At the DFT (PBEsol) level, M-yttrium tantalate shows a cell volume per atom of 12.1 Å³ per atom. As measured, YTaO4 (P2/c) has a volume of 12.25 Å³/atom (diffraction).
At the DFT (PBEsol) level, vanadium silver oxide (V2AgO6) in #2 shows a cell volume per atom of 13.3 Å³ per atom.
At the rSCAN level, manganese tin germanide (MnSnGe) in #107 shows a cell volume per atom of 19.1 Å³ per atom.
According to PET-MAD-S 1.6 (machine-learned potential), MgSn3PbSe5 in Cm (+1% uniaxial strain along [001]) has a cell volume per atom of 26.9 Å³ per atom.
At the DFT (r2SCAN) level, LaTiNO2 in I212121 (+3% biaxial strain in the (001) plane) shows a cell volume per atom of 12.8 Å³ per atom.
At the DFT (PBEsol) level, niobium molybdenum germanide (Nb4MoGe3) in #140 shows a cell volume per atom of 16.0 Å³ per atom.
According to DFT (r2SCAN), K2PdBr3Cl in Amm2 has a cell volume per atom of 32.7 Å³ per atom.
At the r2SCAN+D3(BJ) level, Sb4As2TeS3 in Cm shows a cell volume per atom of 26.0 Å³ per atom.
According to SevenNet-l3i5 (machine-learned potential), scandium hafnium oxide (Sc2Hf2O7) in #227 has a cell volume per atom of 12.2 Å³ per atom.
According to DFT (PBEsol), ordered PbS0.25Se0.5Te0.25 in #10 has a cell volume per atom of 29.0 Å³ per atom.
According to rigid-ion Morse (force field), strontium aluminum zirconium oxide (SrAl2ZrO6) in #155 has a cell volume per atom of 10.4 Å³ per atom.
At the optB88-vdW level, BaPb3 in R-3m shows a cell volume per atom of 36.7 Å³ per atom.
According to DFT (PBEsol), HfReIr2Co2Al2 in #115 has a cell volume per atom of 13.8 Å³ per atom.
According to mBEEF, lithium calcium silver arsenide (Li2CaAg2As2) in #166 (uniaxial strain ε = +0.75% along [0001]) has a cell volume per atom of 18.9 Å³ per atom.
At the DFT (r2SCAN) level, Cu4Zn5 in I4/mmm shows a cell volume per atom of 12.7 Å³ per atom.
According to DFT (r2SCAN), CrAl intermetallic in #221 has a cell volume per atom of 14.5 Å³ per atom.
According to PET-OMat-S (machine-learned potential), Mn6Al2BC in #166 has a cell volume per atom of 11.3 Å³ per atom.
At the DFT (r2SCAN) level, barium manganese oxide (Ba3Mn2O7) in #44 shows a cell volume per atom of 13.7 Å³ per atom.
At the CHGNet 0.3.0 (machine-learned potential) level, La3Y2LuO9 in P3m1 shows a cell volume per atom of 15.1 Å³ per atom.
According to DFT (r2SCAN), InGa2P2Sb in Imm2 (+1.5% biaxial strain in the (010) plane) has a cell volume per atom of 25.1 Å³ per atom.
At the SCAN level, orthorhombic uranium shows a cell volume per atom of 18.7 Å³ per atom. In experiments on it, the volume is 20.75 Å³/atom (diffraction).
At the MACE-MPA-0 (machine-learned potential) level, CoInAl2 intermetallic in #63 (remark: doubtful: it relaxed to a cell whose proportions differ from the given one's by over 8%) shows a cell volume per atom of 16.0 Å³ per atom.
At the HSEsol level, TaS (tantalum monosulfide) in #194 shows a cell volume per atom of 14.8 Å³ per atom.
According to PET-OMAD-S (machine-learned potential), wurtzite cadmium sulfide in #186 has a cell volume per atom of 24.8 Å³ per atom. In experiments on CdS (P63mc), the volume is 25.12 Å³/atom (diffraction).